Compound, Space group, Functional, Mean atomic volume [Å3/atom], observed
Li2TeO4, P4122, SCAN, 10.8, volume 10.82 Å³/atom (diffraction)
Zr-Zn-In compound Zr4Zn2In5, P2/m, r²SCAN+SOC, 20.8, -
BaMnP2O7, P-1, HSE06, 13.5, -
Cs2TaBr4I2, I4/mmm, PET-MAD-S 1.6 (machine-learned potential), 38.0, -
K2GeI4, Fmmm, PET-MAD-S 1.6+D3(BJ) (machine-learned potential), 42.1, -
lanthanum yttrium molybdenum oxide (LaYMo2O8), I-4m2, MACE-MPA-0 (machine-learned potential), 15.9, -
beryllium zinc telluride (BeZn4Te5), Cm, r²SCAN-L, 27.4, -
strontium lead hydride (SrPbH6), R-3, PBEsol, 11.3, -